Simulation summary

- C38-type MnAlGe, at 15 GPa: HSE06 DOS near EF (about ±0.2 eV) 0.335 states/eV per atom, near-EF spin polarization -29.54 %, largest single-site spin moment (m_max) 3.370 Bohr magnetons [measured: MnAlGe (P4/nmm) at ambient pressure: ordered moment 1.4 μB (powder, for Mn, neutron diffraction)]
- Ag2PbGeCl6 (#146): HSE06 lowest Γ-point phonon frequency excluding acoustic modes (imaginary reported as negative) 21.56 cm⁻¹
- InAl3P3Bi (#156), at 4.5 GPa: N12 DOS near EF (about ±0.2 eV) 0.126 states/eV per atom
- LiAgS (#216): MACE-MPA-0 (machine-learned potential) lowest Γ-point phonon frequency excluding acoustic modes (imaginary reported as negative) 113.5 cm⁻¹